Computed values

crystal & symmetry & case & theory & remark & result & expt. \\
\hline
rhombohedral MgSnSSe(11-20) surface & R3m, rhombohedral & 7.8-Å-thick slab & HSEsol & - & ionization energy 5.10 eV & - \\
orthorhombic NbMoGe4 & Pmc21, orthorhombic & neutral niobium interstitial (Nb(i)), 24-atom cell, μi = μi(pure element) & GGA-PBE & doubtful: it includes the strain energy of another functional's geometry & formation energy 4.61 eV & - \\
orthorhombic SnHf3O8 & Immm, orthorhombic & - & r²SCAN & - & heat of formation -3.27 eV per atom & - \\
alpha-SnSe & Pnma, orthorhombic & nanosheet, 2 ML & LDA & - & effective mass of electrons 0.13 m₀ & - \\
rhombohedral HgZnSe2(11-20) surface & R3m, rhombohedral & 8.5-Å-thick slab & GGA-PBE & - & ionization energy 5.60 eV & - \\
wurtzite CdS(11-20) surface & - & 6.2-Å-thick slab & LAK & - & ionization energy 6.42 eV & CdS (P63mc): ionisation energy 7.26 eV (photoemission) \\
cubic Y4PS3 & Pm-3m, cubic & - & SevenNet-0 (machine-learned potential) & - & GH 35.40 GPa; Hill-averaged Young's modulus 93.96 GPa; maximum zone-centre phonon frequency ω_max of the modelled cell 276.0 cm⁻¹; excess enthalpy over a mechanical mixture of Fm-3m YS and Fm-3m YP -59.51 meV/atom & - \\
SrCaOsH6 & F-43m & Ru substituting for Os, 1 in 4 & GGA-PBEsol & - & energy of substitution -0.13 eV & - \\
trigonal GeSi4C & P3m1, trigonal & neutral silicon monovacancy (V(Si)) (site 4 of 4), 24-atom simulation cell & GGA-PBEsol & doubtful & D(E) averaged from about 0.4 eV below to about 0.4 eV above EF 0.241 states/eV per atom & - \\
rhombohedral Al2PAs & R3m, rhombohedral & substitutional zinc impurity at the aluminum site (Zn(Al)) (next to 3 As and 1 P), 1 out of 16 & PET-OMat-S (machine-learned potential) & - & energy of substitution 1.05 eV & - \\
trigonal NaLi2Cu3Cl6 & P31m, trigonal & - & PET-OMat-S+D3(BJ) (machine-learned potential) & - & average volume per atom 20.2 Å3/atom & - \\
SiGe3O8 & C2 & - & GGA-PBEsol & - & calculated largest energy gap near the Fermi level 3.747 eV; calculated HOMO-LUMO gap 3.747 eV & - \\
NaAu2 & P63/mmc & - & GGA-PBE & - & heat of formation -0.36 eV per atom & - \\
cubic RhAl3 & Pm-3m, cubic & neutral aluminum on the rhodium site (Al(Rh)), 32-atom simulation cell & GGA-PBEsol & - & mean outward relaxation of the nearest neighbours around the defect 0.021 Å; greatest distance moved by any host atom 0.026 Å & - \\
orthorhombic GeSnO4(0 1 0) surface & Cmmm, orthorhombic & 13.3-Å-thick slab & HSE06@PBE & - & calculated bandgap 2.29 eV & - \\
CuAu-I ordered InGaAs2 & P-4m2 & Zn substituting for Ga, 1 in 8 & SevenNet-l3i5+D3(BJ) (machine-learned potential) & - & energy of substitution 0.19 eV & - \\
monoclinic InScN2 & Cm, monoclinic & neutral nitrogen interstitial (N(i)), 36-atom simulation cell & r²SCAN & - & greatest distance moved by any host atom 0.482 Å & - \\
rhombohedral Sc3PO7 & R3m, rhombohedral & - & LDA & - & ρ_calc 3.314 g/cm³; mean distance to the closest neighbouring atom 1.776 Å; lattice parameter a 8.197 Å; unit-cell edge length c 7.177 Å; avg. distance from Sc to its 5 NNs 2.042 Å & - \\
Al(0 0 1) surface & - & 10.0-Å-thick slab & optB88-vdW & doubtful & D(E) averaged from about 0.2 eV below to about 0.2 eV above EF 0.450 states/eV per atom & - \\
orthorhombic BP & Imm2, orthorhombic & -1.2% biaxial strain in the (110) plane & SCAN & - & calculated largest energy gap near the Fermi level 1.374 eV; calculated HOMO-LUMO gap 1.374 eV & unstrained BP (F-43m): band gap 2.0 eV (298 K) \\
trigonal In2Ga2SSe3 & P3m1, trigonal & substitutional germanium impurity at the gallium site (Ge(Ga)) (next to 1 Ga and 3 Se), 1 out of 8 & LDA & doubtful: it includes the strain energy of another functional's geometry & energy of substitution 1.46 eV & - \\
TaWS4 & - & nanosheet & r²SCAN & - & work function φ 5.99 eV & - \\
orthorhombic SnSiO4 & C2221, orthorhombic & - & GGA-PBEsol & - & lattice parameter a 7.208 Å; lattice parameter b 7.238 Å; unit-cell edge length c 7.474 Å; ρ_calc 3.591 g/cm³; mean distance to the closest neighbouring atom 1.688 Å; shortest nearest-neighbor distance 1.636 Å & - \\
diaspore-type ScHO2(0 1 0) surface & - & 6.5-Å-thick slab & GGA-PBE & - & ionization energy 6.25 eV & - \\